First-principles data

| compound | symmetry | case | method | remark | result | observed |
|---|---|---|---|---|---|---|
| CsPbBr3 | I4/mcm | - | PET-OMAD-S (machine-learned potential) | - | atomic volume 39.1 Å³/atom | CsPbBr3 (Pnma): volume = 39.83 Å³/atom (diffraction) |
| δ′-NbN | P63/mmc | (10-10) surface plane, 10.3 Å film | DFT (PBE) | - | DOS within ~0.2 eV of E_F 0.504 states/eV per atom | - |
| AuAg9In2 | P4/mmm | neutral Au self-interstitial, 24-atom cell, from the pure elements | DFT (PBEsol) | doubtful | formation enthalpy 3.41 eV | - |
| ordered WS0.25Se1.75 | Cm | - | SevenNet-l3i5+D3(BJ) (machine-learned potential) | - | atomic volume 19.4 Å³/atom | - |
| ordered Sn0.5Ge0.25Si0.25 | Pmm2 | As-on-Sn substitution (next to 2 Ge and 2 Sn), 12.5% As | r2SCAN meta-GGA | - | DOS within ~0.4 eV of E_F 0.156 states/eV per atom | - |
| SnSi3C4 | P-43m | neutral Si-on-C antisite, 32-atom cell | PBE+D3(BJ) | - | computed largest gap near E_F 0.892 eV; computed E_LUMO − E_HOMO 0.892 eV | - |
| rhombohedral WS2 | - | sheet, 1 layer | optB88-vdW | - | E_vac − E_VBM 5.93 eV | WS2 (R3m): ionisation energy = 5.74 eV (film, 1 layer) |
| CsCuO | Cmcm | (100) surface plane, 8.9 Å film | DFT (PBEsol) | - | electron affinity (EA) 1.66 eV | - |
| ordered GaSe0.75S0.25 | P3m1 | Hg-on-Ga substitution (site 6 of 8), 1 in 24 | vdW-DF2 | doubtful | total spin magnetic moment of the cell 0.001 μB; maximum local spin moment 0.000 μB | - |
| Ni3AgZn4 | Cmmm | (010) surface plane, 12.0 Å film | DFT (PBE) | - | work function φ 4.45 eV | - |
| AlBP2 | C2/m | (100) surface plane, 11.7 Å film | PBE+D3 | doubtful: it includes the strain energy of another functional's geometry | γ_surf 0.96 J/m² | - |
| YIn3Al4O12 | R3 | - | MACE-MPA-0 (machine-learned potential) | - | Hill shear modulus 82.17 GPa; Young's modulus E in the Hill approximation 214.2 GPa; highest Γ-point phonon frequency of the simulation cell 682.9 cm-1; enthalpy of mixing ΔH_mix from the R32 end members InAlO3 and YAlO3 0.414 meV per atom | - |
| ordered Mg0.5Zn0.5Se | - | (11-20) film, about 8 Å thick ({110} on the underlying cubic axes) | HSE06+D3(BJ)-ATM | - | electron affinity (EA) 3.29 eV | - |
| Hf2VCN2 | Imm2 | (010) surface, 4.4 Å film | DFT (PBEsol) | not the ground state; doubtful | γ_surf 1.68 J/m² | - |
| half-Heusler NiZnSb | - | Au-on-Ni substitution, 1 in 8 | TPSS | doubtful: it includes the strain energy of another functional's geometry | ΔE_sub 0.60 eV | - |
| Sb4AsTe4Br | - | Mg-on-Sb substitution (site 4 of 4) in a sheet, 12.5% Mg | DFT (PBEsol) | doubtful | work function φ 5.37 eV | - |